With PBEsol+SOC, we obtain for the (0001) β-uranium sesquinitride surface (5.7 Å film) a surface energy of 1.31 J/m2. With HSE06, we obtain for rhombohedral Sc2GeS in No. 166 a density of states within about 0.2 eV of the Fermi energy of 0.170 states/eV per atom and an avg. Fermi velocity vF of 6.251 10⁵ m/s. With r²SCAN, we obtain for W_Mo in orthorhombic TiMoNi2Al4 in No. 25 (1 in 4) an a of 2.809 Å, a cell length b of 4.343 Å, a c-axis length of 9.053 Å, a ⟨dNN⟩ (dopant site, 12-fold coordination) of 2.761 Å and a relative change in volume per atom of 0.030 %. With PBEsol, we obtain for triclinic Fe9Al7In5 in No. 1 a ρ of 6.800 g cm⁻³, an average nearest-neighbor distance ⟨dNN⟩ of 2.491 Å, an a of 6.349 Å, a cell length b of 6.501 Å, a c-axis length of 7.974 Å and a mean bond length at the Al site for 6-fold coordination of 2.586 Å. With HISS, we obtain for the (001) orthorhombic Y6Rh5Ga surface in No. 71 (14.5 Å film) (remark: doubtful) a density of states within about 0.2 eV of the Fermi energy of 0.535 states/eV per atom. With PBEsol, we obtain for the (10-10) trigonal Fe2Co3Ge surface in No. 164 (6.9 Å film) a density of states within about 0.2 eV of the Fermi energy of 0.700 states/eV per atom, a spin polarization around the Fermi energy of -31.74 % and a largest local magnetic moment (spin contribution) of 2.972 μB. With HSE06, we obtain for Pt_Rh in B2 rhodium aluminide (1 in 16) a density of states within about 0.4 eV of the Fermi energy of 0.252 states/eV per atom. With r²SCAN, we obtain for neutral V_O (site 2 of 3) in monoclinic BaGaP2O8 in No. 12 (36-atom cell) a mean outward relaxation of the nearest neighbours around the defect of 0.941 Å and a maximum change in position of a host atom of 1.109 Å. With HSE06, we obtain for neutral V_Y (site 1 of 2) in monoclinic Y3Cu4Si2 in No. 12 (27-atom cell, from the pure elements) (remark: doubtful: it includes the strain energy of another functional's geometry) an E_f of 4.07 eV. With PBEsol, we obtain for Ta substituting for Ca in CaWO4 in C2/c (1 in 4) (remark: doubtful: it relaxed to a cell whose proportions differ from the given one's by over 8%) a M_tot per cell of 0.914 μB and a largest local magnetic moment (spin contribution) of 0.421 μB. Calculations on P substituting for N (next to 3 Ta and 3 Ti) in Ti2TaW2N5 in P3m1 (1 in 20) with r²SCAN+SOC yield a density of states within about 0.4 eV of the Fermi energy of 0.406 states/eV per atom. Calculations on Ag_Mo in rhombohedral Mo3Se4 in No. 148 (1 in 12) with LDA (remark: doubtful: it includes the strain energy of another functional's geometry) yield a substitution energy of 1.66 eV. Calculations on tetragonal TiCu2Ge in No. 123 with HSE06 yield a density of states within about 0.4 eV of the Fermi energy of 0.312 states/eV per atom, a G_VRH of 56.53 GPa, a Young's modulus (Voigt–Reuss–Hill average) of 148.2 GPa, an elastic stiffness constant C11 of 193.8 GPa, an elastic stiffness constant C12 of 150.4 GPa and an elastic stiffness constant C13 of 88.42 GPa. Calculations on Mg3Y3Au2Ag in P-62m with WC yield a density of states within about 0.4 eV of the Fermi energy of 0.787 states/eV per atom. With r²SCAN, we obtain for a neutral O vacancy (site 2 of 5) in CdZn7O8 in Pmm2 (32-atom cell, from the pure elements) an E_f of 4.17 eV. With PBEsol, we obtain for Re_Pb in altaite (lead telluride) (6.25% Re) (remark: doubtful: the moment doesn't fit the electron count, so bands are partly filled on this k-mesh) a M_tot per cell of 0.892 μB and a largest local magnetic moment (spin contribution) of 0.504 μB. Calculations on the (10-10) rhombohedral MgYSc2Zn4 surface in No. 166 (6.8 Å film) with HSE06 yield a work function φ of 3.43 eV. Calculations on the (010) surface of TlHfS2Cl in P21/m (12.8 Å film) with PBEsol yield a surface energy of 0.44 J/m2. Calculations on neutral Ga_Mg (next to 1 Ga, 10 Mg and 1 Mn) in hexagonal Mg14MnGa in No. 187 (48-atom cell, from the pure elements) with r²SCAN yield an E_f of -0.15 eV. Calculations on the (11-20) rhombohedral RhAl3S6 surface in No. 148 (12.0 Å film) with PBEsol yield an electron affinity (EA) of 5.63 eV. With CHGNet 0.3.0 (machine-learned potential), we obtain for the (110) surface of Ti2Cr2C3 in C2/m (11.3 Å film) a surface energy of 2.15 J/m2. With r²SCAN+rVV10, we obtain for neutral V_N (site 2 of 8) in monoclinic InGa4Al3N8 in No. 8 (32-atom cell, from the pure elements) (remark: doubtful: it includes the strain energy of another functional's geometry) an E_f of 5.70 eV. With PBEsol, we obtain for cubic VWCr2 in No. 225 a cell volume per atom of 12.7 Å3/atom. Calculations on tetragonal V5RuFe4 in No. 123 with r²SCAN (remark: doubtful) yield a bulk modulus K of 131 GPa. Calculations on neutral V_In in trigonal In2GaP2As in No. 164 (24-atom cell) with HSE06 yield a density of states within about 0.4 eV of the Fermi energy of 0.373 states/eV per atom. Calculations on the (111) surface of PdIn2 in Fm-3m (18.3 Å film) with HSE06 (remark: doubtful) yield a density of states within about 0.2 eV of the Fermi energy of 0.357 states/eV per atom. With r²SCAN+D3(BJ), we obtain for Sn_As in orthorhombic InGa3P2As2 in No. 38 (1 in 8) a theoretical max. energy gap near EF of 0.457 eV and a theoretical highest occupied to lowest unoccupied eigenvalue gap of 0.000 eV. With HSE06, we obtain for Si substituting for Mg in wolframite-type MgMoO4 in P2/c (25% Si) an a of 4.566 Å, a cell length b of 5.621 Å, a c-axis length of 4.878 Å, a ⟨dNN⟩ (dopant site, 6-fold coordination) of 1.863 Å and a relative change in volume per atom of -3.849 %. Experimentally, ZnGeP2 (I-42d) has a band gap of 2.0 eV (single crystal, absorption edge and electroreflectance). With r²SCANh, we obtain for chalcopyrite zinc germanium phosphide a theoretical max. energy gap near EF of 1.948 eV and a theoretical highest occupied to lowest unoccupied eigenvalue gap of 1.948 eV. With PBEsol, we obtain for tetragonal Rb4Mg4BiAs3 in No. 107 an E_f of -0.61 eV atom⁻¹. With r²SCAN, we obtain for monoclinic Mn3Zn2Ga2 in No. 12 a magnetic moment per atom of 1.34 μB/atom. Calculations on a 2D sheet of monoclinic YClBr2 in No. 12 (1 layer) with r²SCAN+D3(BJ) yield an electron affinity (EA) of 3.28 eV.